First-principles data

With rVV10, we obtain for Mg substituting for S (site 1 of 2) in S [P32] (1 in 27) a calculated widest DOS gap near the Fermi level EF of 1.427 eV and a calculated E_LUMO − E_HOMO of 1.427 eV. Measurements on undoped S (Fddd) find a band gap of 2.6 eV (300 K).

With N12, we obtain for fergusonite LuNbO₄ [#15] a calculated widest DOS gap near the Fermi level EF of 3.799 eV and a calculated E_LUMO − E_HOMO of 3.799 eV.

With GW (G0W0@r2SCAN), we obtain for MgCdZn₂Se₄ [#8] a calculated widest DOS gap near the Fermi level EF of 2.425 eV and a calculated E_LUMO − E_HOMO of 2.425 eV.

With PBE0@PBE, we obtain for a neutral O-site vacancy (site 6 of 6) in ordered Mg₀.₅Zn₀.₅O [#156] (36 atoms/cell) a calculated widest DOS gap near the Fermi level EF of 3.090 eV and a calculated E_LUMO − E_HOMO of 3.090 eV. In the lab, Mg0.5Zn0.5O (alloy) shows a band gap of 4.5 eV (film).

Calculations on a substitutional Re impurity at the Si site in 2H-SiC [#186] (1/36 substitution) with DFT (LDA) yield a calculated widest DOS gap near the Fermi level EF of 1.039 eV and a calculated E_LUMO − E_HOMO of 0.000 eV. Experiment gives undoped SiC (2H, P63mc) a band gap of 3.3 eV (298 K, indirect, approximate).

With DFT-HSE06, we obtain for Cu₃PS₄ [#121] a calculated widest DOS gap near the Fermi level EF of 2.236 eV and a calculated E_LUMO − E_HOMO of 2.236 eV.

With DFT-HSE06, we obtain for a neutral O vacancy (site 6 of 6) in CdZn5O6 [Cm] (24-atom cell) a calculated widest DOS gap near the Fermi level EF of 1.660 eV and a calculated E_LUMO − E_HOMO of 1.660 eV.

With DFT-HSE06, we obtain for a substitutional In impurity at the Ag site (site 2 of 2) in Ag₃PSe₄ [#31] (1/12 substitution) a calculated widest DOS gap near the Fermi level EF of 1.374 eV and a calculated E_LUMO − E_HOMO of 1.374 eV.

With DFT-HSE06, we obtain for a substitutional In impurity at the Sn site (next to 5 S and 1 Te) in Sn₄S₆SeTe [#8] (1/8 substitution) a calculated widest DOS gap near the Fermi level EF of 0.311 eV, a calculated E_LUMO − E_HOMO of 0.000 eV, a total magnetization of the cell of 1 Bohr magnetons and a maximum local spin moment of 0.466 Bohr magnetons.

With DFT-r2SCAN, we obtain for a neutral O-site vacancy (next to 4 Cd) in ordered Cd₀.₅Zn₀.₅O [#115] (32 atoms/cell) a calculated widest DOS gap near the Fermi level EF of 1.254 eV and a calculated E_LUMO − E_HOMO of 1.254 eV.

With PBEsol+SOC, we obtain for a substitutional Rb impurity at the Sr site in Sr₂PrSbO₆ [#14] (Rb doping level: 25%) a calculated widest DOS gap near the Fermi level EF of 1.799 eV and a calculated E_LUMO − E_HOMO of 0.000 eV.

With HSEsol, we obtain for lonsdaleite Ge a calculated widest DOS gap near the Fermi level EF of 0.377 eV and a calculated E_LUMO − E_HOMO of 0.377 eV.

Calculations on Co substituting for Fe in CsFeF4 [Pbcm] (12.5% Co) with DFT-r2SCAN (remark: not the ground state; doubtful) yield a calculated widest DOS gap near the Fermi level EF of 0.832 eV.

With DFT-r2SCAN, we obtain for a neutral Al-site vacancy (site 4 of 4) in Sc₂GaAl₅N₈ [#8] (64 atoms/cell) a calculated widest DOS gap near the Fermi level EF of 2.550 eV and a calculated E_LUMO − E_HOMO of 0.940 eV.

With DFT-HSE06, we obtain for Bi substituting for Ge in Ni2GeO4 [I41/amd] (1 in 4) a calculated widest DOS gap near the Fermi level EF of 0.973 eV, a calculated E_LUMO − E_HOMO of 0.542 eV, a total magnetization of the cell of 15.01 Bohr magnetons and a maximum local spin moment of 1.698 Bohr magnetons.

With rev-vdW-DF2, we obtain for a neutral Sn vacancy in MgSnZn2O4 [Pmm2] (32-atom cell) a calculated widest DOS gap near the Fermi level EF of 1.074 eV and a calculated E_LUMO − E_HOMO of 0.000 eV.

Calculations on YAlGeO₅ [#55] with r2SCAN-L yield a calculated widest DOS gap near the Fermi level EF of 4.376 eV and a calculated E_LUMO − E_HOMO of 4.376 eV.

Calculations on a neutral Zn antisite on the Mg site (site 2 of 3) in Mg₃HgZn₄Te₈ [#156] (48 atoms/cell) with DFT-PBEsol yield a calculated widest DOS gap near the Fermi level EF of 0.576 eV and a calculated E_LUMO − E_HOMO of 0.576 eV.

Calculations on a substitutional Mn impurity at the Cd site in Cd₂GeAs₄ [#62] (1/8 substitution) with r2SCANh yield a calculated widest DOS gap near the Fermi level EF of 0.752 eV, a calculated E_LUMO − E_HOMO of 0.752 eV, a total magnetization of the cell of 5 Bohr magnetons and a maximum local spin moment of 4.403 Bohr magnetons.

With HLE16, we obtain for a substitutional Al impurity at the Zn site (site 4 of 4) in MgZn₂O₃ [#6] (1/16 substitution) a calculated widest DOS gap near the Fermi level EF of 3.443 eV and a calculated E_LUMO − E_HOMO of 0.000 eV. Measurements on MgZn2O3 (alloy, P63mc) find a band gap of 3.99 eV (film, optical transmission).

With DFT-HSE06, we obtain for Cs₂TlSb [#11] a calculated widest DOS gap near the Fermi level EF of 0.849 eV and a calculated E_LUMO − E_HOMO of 0.849 eV.

With DD-r2SCANH, we obtain for MgPb2Se3 [P-3m1] a calculated widest DOS gap near the Fermi level EF of 0.781 eV and a calculated E_LUMO − E_HOMO of 0.781 eV.

With DFT-HSE06, we obtain for a substitutional Pb impurity at the Ge site (next to 6 Te) in Sn₂Ge₄SeTe₅ [#6] (1/8 substitution) a calculated widest DOS gap near the Fermi level EF of 0.448 eV and a calculated E_LUMO − E_HOMO of 0.448 eV.

Calculations on a substitutional Na impurity at the Cd site in AgCdAlTe₃ [#8] (1/6 substitution) with DFT-r2SCAN yield a calculated widest DOS gap near the Fermi level EF of 1.001 eV and a calculated E_LUMO − E_HOMO of 0.000 eV.

With DFT-HSE06, we obtain for the neutral H interstitial in Mg₃Pb₄Se₇ [#12] (42 atoms/cell) a calculated widest DOS gap near the Fermi level EF of 1.403 eV and a calculated E_LUMO − E_HOMO of 0.000 eV.

Calculations on a neutral Ga-on-Al antisite (next to 2 P and 2 Sb) in Ga3Al2P4Sb [Imm2] (50-atom cell) with DFT-r2SCAN yield a calculated widest DOS gap near the Fermi level EF of 1.083 eV and a calculated E_LUMO − E_HOMO of 1.083 eV.

Calculations on a substitutional S impurity at the O site in zircon (ZrSiO₄) (1/32 substitution) with DD-RSH-CAM yield a calculated widest DOS gap near the Fermi level EF of 6.421 eV and a calculated E_LUMO − E_HOMO of 6.421 eV. As measured, undoped ZrSiO4 (body-centred tetragonal, I41/amd) has a band gap of 6.5 eV (approximate).

With DD-r2SCANH, we obtain for BeZnSe₂ [#26] a calculated widest DOS gap near the Fermi level EF of 3.942 eV and a calculated E_LUMO − E_HOMO of 3.942 eV.

With DFT-HSE06, we obtain for Ti substituting for Bi in MgBi2O6 [P42/mnm] (1 in 8) a calculated widest DOS gap near the Fermi level EF of 1.339 eV and a calculated E_LUMO − E_HOMO of 0.000 eV. In experiments on MgBi2O6 (P42/mnm), the band gap is 1.8 eV (approximate, n-type conducting).

Calculations on FeAsO₄ [#31] with DFT-r2SCAN (remark: not the ground state) yield a calculated widest DOS gap near the Fermi level EF of 1.342 eV and a calculated E_LUMO − E_HOMO of 1.342 eV.

Calculations on a substitutional Si impurity at the In site (next to 1 In and 3 Se) in In₂GaSe₃ [#12] (1/12 substitution) with HSE06+D3(BJ) yield a calculated widest DOS gap near the Fermi level EF of 1.528 eV and a calculated E_LUMO − E_HOMO of 0.000 eV.

Calculations on a substitutional In impurity at the Sn site in Hf₂ZrSnSe₈ [#156] (1/4 substitution) with HISS yield a calculated widest DOS gap near the Fermi level EF of 1.070 eV, a calculated E_LUMO − E_HOMO of 0.000 eV and a maximum local spin moment of 0.157 Bohr magnetons.